Crystal, Space group, Case, Functional, Remark, Result, experiment
AlTi2Hf2N3, P-3m1, "+1.5% (0001) biaxial strain, out-of-plane dimension fixed", PBEsol, -, density of states within about 0.4 eV of the Fermi energy 0.308 states/eV per atom; energy relative to the unstrained structure 8.232 meV/atom; half-trace of the in-plane stress tensor (compression negative) 7.172 GPa, -
CoBN2, P-6m2, -, rVV10, -, enthalpy of formation 0.12 eV atom⁻¹, -
beta-quartz silicon(IV) oxide, -, -, rigid-ion Morse (force field), without LO-TO splitting, ω_max(Γ) 1077 cm^-1, SiO2 (P42/mnm): highest zone-centre phonon = 966.2 cm⁻¹ (Raman)
MgSiBi2, P3m1, -, PBE, -, density of states within about 0.2 eV of the Fermi energy 0.453 states/eV per atom; average electron speed at the Fermi level 3.499 10⁵ m/s, -
antiperovskite AlTi3N, -, +3% strain applied along the [110] axis, SevenNet-l3i5 (machine-learned potential), -, V/N 14.2 Å³ per atom, -
InSc2AlN4, P-4m2, -1.5% uniaxial strain along [100], PBE, -, directionally averaged hole effective mass (harmonic mean) 1.084 m_e; energy relative to the unstrained structure 1.518 meV/atom; axial stress under uniaxial loading (tensile positive) -2.302 GPa, -
Pd3CoGeSi3, Pm, +1% isotropic strain within the (001) plane, PBE, -, density of states within about 0.2 eV of the Fermi energy 0.305 states/eV per atom; energy relative to the unstrained structure 1.872 meV/atom; half-trace of the in-plane stress tensor (compression negative) 2.075 GPa, -
NiPdCoFe, Pmmm, -, revPBE, -, density of states within about 0.2 eV of the Fermi energy 0.678 states/eV per atom; average electron speed at the Fermi level 3.718 10⁵ m/s; spin polarisation near the Fermi level -55.50 %; maximum local spin moment 2.924 Bohr magnetons, -
Al4ZnPd, I422, -, PBE, -, density of states within about 0.2 eV of the Fermi energy 0.365 states/eV per atom, -
VInSe4, Pmn2_1, +0.8% isotropic strain within the (001) plane, LDA, "doubtful: the average over energy may be far from the value at the Fermi level itself, and can even change the other way", density of states within about 0.4 eV of the Fermi energy 0.583 states/eV per atom, -
TaNbO4, Cmmm, -, PET-OMat-S (machine-learned potential), -, V/N 12.2 Å³ per atom, -
ZnCd3Te2Se2, Cmm2, "+1% (010) biaxial strain, out-of-plane dimension fixed", PBE, -, electron band mass 0.05 m_e, -
CrNbN2, P-6m2, spins alternating (10-10) planes, PBEsol, -, V/N 9.4 Å³ per atom, -
SnMg2Br6, -, 2D slab, LDA+U, -, theoretical E_gap 2.84 eV, -
L12 Ni3Ge, Pm-3m, -, PBEsol, doubtful, density of states within about 0.2 eV of the Fermi energy 0.474 states/eV per atom, -
perovskite-type rubidium niobate, Amm2, -4.5% isotropic strain within the (001) plane, PET-OMat-S (machine-learned potential), -, energy relative to the unstrained structure 49.65 meV/atom; half-trace of the in-plane stress tensor (compression negative) -12.66 GPa, -
trinickel tellurate (Ni3TeO6), R3, spin-unpolarized, r2SCAN, -, crystal density 6.497 g cm⁻³; mean nearest-neighbour distance 1.983 Å, -
K4CoSi2O7, P-1, -, PBE+U, -, lattice parameter along the a axis 6.198 Å; b lattice parameter 6.874 Å; unit-cell parameter c 7.015 Å, -
Fe4NbSc, P-6m2, -, PET-OMat-S (machine-learned potential), -, V/N 13.6 Å³ per atom, -
tetragonal barium iron arsenide, I4/mmm, -, PBEsol, doubtful: it includes the strain energy of another functional's geometry, enthalpy of formation -0.58 eV atom⁻¹, -
tantalum monoarsenide (TaAs), I4_1md, +3% isotropic strain within the (110) plane, PBEsol, -, theoretical E_gap 0.00 eV, -
MnHg2Te3, Cm, -, LDA, -, total magnetic moment per atom 0.00 Bohr magnetons per atom, -
Nb2Cr2C3Si, P3m1, -, LDA, -, density of states within about 0.4 eV of the Fermi energy 0.735 states/eV per atom; spin polarisation near the Fermi level 14.13 %; maximum local spin moment 1.102 Bohr magnetons, -
Mn3Fe13, P4/mmm, -, MEAM (force field), -, lowest Γ-point phonon frequency excluding acoustic modes (imaginary reported as negative) 103.0 cm^-1, -
NaInO, P4/mmm, -1% isotropic strain within the (001) plane, rev-vdW-DF2, -, V/N 16.9 Å³ per atom, -
WSnS3Te, P3m1, -, PBE+D3(BJ), -, enthalpy of formation -0.34 eV atom⁻¹, -
zinc metavanadate (ZnV2O6), C2/m, +1.6% isotropic strain within the (100) plane, PBE, doubtful: this method may have relaxed the cell to another structure than the given one, theoretical E_gap 2.38 eV, "ZnV2O6 (C2): optical gap = 2.09 eV (from a Tauc plot for an indirect gap, at an unstated temperature, by diffuse reflectance, on a powder)"
Cr2OSI2, Pmm2, under 2 GPa, r²SCAN+rVV10, -, distance from chromium to the furthest atom in its first coordination sphere 2.315 Å; ΔV/V0 -5.353 %, -
10H-carborundum, P3m1, -1.2% strain applied along the [0001] axis, PET-OMat-S (machine-learned potential), -, energy relative to the unstrained structure 2.515 meV/atom; axial stress under uniaxial loading (tensile positive) -6.444 GPa, -
hafnium titanate (HfTiO4), I-4m2, -, HSE06, -, theoretical E_gap 3.80 eV, "HfTiO4 (orthorhombic, Pbcn): optical gap = 3.42 eV (film, as deposited, indirect allowed transition, XPS Hf:Ti 0.48:0.52, optical absorption)"
carbon dioxide (CO2), C2/c, -, PBEsol, -, crystal density 3.160 g cm⁻³; mean nearest-neighbour distance 1.373 Å; lattice parameter along the a axis 7.156 Å; b lattice parameter 3.887 Å; unit-cell parameter c 7.268 Å; interaxial angle β in the conventional cell 113.8 degrees, "CO2 (solid, Pa-3): density = 1.6 g/cm³"
MoHfTi2Si4, Pmm2, -, PBE, -, V/N 15.6 Å³ per atom, -